According to HISS, D022 TaNi3 has a volume per atom of 12 A^3/atom. Measurements on TaNi3 (I4/mmm) find a volume of 12.26 Å³/atom (diffraction).

At the HSE level, Zr2Zn3Ge (Pmm2, No. 25) shows a volume per atom of 17 A^3/atom.

At the HSE level, Sr2Ag6Al3Ga (P-6m2, No. 187) shows a volume per atom of 21 A^3/atom.

According to PET-OMat-S (machine-learned potential), BaHfP2O8 (C2/m) has a volume per atom of 15 A^3/atom.

According to rev-vdW-DF2, gallium monosulfide (R3m, No. 160) (+1.5% biaxial strain in the (0001) plane) has a volume per atom of 22 A^3/atom. As measured, unstrained GaS (P63/mmc) has a volume of 21.57 Å³/atom (diffraction).

At the optB88-vdW level, La6Sb3Se2S (C2/m, No. 12) (+3% uniaxial strain along [010]) shows a volume per atom of 32 A^3/atom.

According to LDA, CaIrP (P-6m2, No. 187) has a volume per atom of 19 A^3/atom.

According to HSE, LaSi3Ge2 (Imm2, No. 44) has a volume per atom of 19 A^3/atom.

At the LDA level, SrCu2O2 (I4_1/amd, No. 141) (+0.8% uniaxial strain along [110]) shows a volume per atom of 14 A^3/atom.

At the r²SCAN level, CaMgGe (P6_3mc, No. 186) shows a volume per atom of 23 A^3/atom.

At the HSE06+D3(BJ) level, Ti3Se2S4 (C2/m, No. 12) shows a volume per atom of 19 A^3/atom.

At the r²SCAN level, Pt2MgGa (P4/mmm, No. 123) shows a volume per atom of 15 A^3/atom.

According to PET-OMAD-S (machine-learned potential), Y2TaNbO8 (C2, No. 5) has a volume per atom of 12 A^3/atom.

According to MACE-MPA-0 (machine-learned potential), MnP-type nickel monogermanide (-0.8% biaxial strain in the (010) plane) has a volume per atom of 14 A^3/atom. Measurements on unstrained NiGe (Pnma) find a volume of 13.40 Å³/atom (diffraction).

According to BLYP, tetragonal platinous sulfide has a volume per atom of 20 A^3/atom. In the lab, it shows a volume of 18.36 Å³/atom (diffraction).

According to WC, delafossite YCuO2 (R-3m, No. 166) (+1% biaxial strain in the (11-20) plane) has a volume per atom of 15 A^3/atom.

At the HSE level, TaNiCu4 (F-43m) shows a volume per atom of 12 A^3/atom.

According to HISS, ordered Cd0.25Hg0.75Te (R3m, No. 160) (at 0.5 GPa) has a volume per atom of 34 A^3/atom.

At the r²SCAN level, CsAgC2 (P4/mmm, No. 123) shows a volume per atom of 30 A^3/atom.

At the r²SCAN level, BeZn2STe2 (P63mc) (-1.5% biaxial strain in the (11-20) plane) shows a volume per atom of 23 A^3/atom.

According to vdW-DF, MgCdC2N4 (R-3m, No. 166) (2 + 2 superlattice) has a volume per atom of 13 A^3/atom.

According to r²SCAN, CsRbLiGaH6 (P3m1, No. 156) has a volume per atom of 15 A^3/atom.

At the GGA-PBEsol level, In4N3As (P3m1) (-3.6% uniaxial strain along [0001]) shows a volume per atom of 18 A^3/atom.

At the SevenNet-0 (machine-learned potential) level, Pt3Ni2Au (P4/mmm) (at 7.5 GPa) shows a volume per atom of 14 A^3/atom.

At the r2SCAN+rVV10 level, C15 HfV2 (Fd-3m) shows a volume per atom of 16 A^3/atom. Experiment gives it a volume of 16.54 Å³/atom (diffraction).

At the PBEsol+SOC level, NaIBr6 (R-3) shows a volume per atom of 32 A^3/atom.

At the rVV10 level, tetragonal cuprous mercuric iodide shows a volume per atom of 34 A^3/atom. As measured, Cu2HgI4 (I-42m) has a volume of 32.45 Å³/atom (diffraction).

At the HSE level, NbRuSi (P-6m2) shows a volume per atom of 15 A^3/atom.

According to r2SCAN+D3(BJ)-ATM, Sr3Zn3BiAs2H3 (R3, No. 146) has a volume per atom of 20 A^3/atom.

According to WC, MgCd2HgO4 (Cmmm, No. 65) has a volume per atom of 12 A^3/atom.

At the HSE12s+SOC level, HfPdCuGa2 (I-4m2, No. 119) shows a volume per atom of 16 A^3/atom.

According to SOGGA, SrLu2S4 (Fd-3m) has a volume per atom of 26 A^3/atom.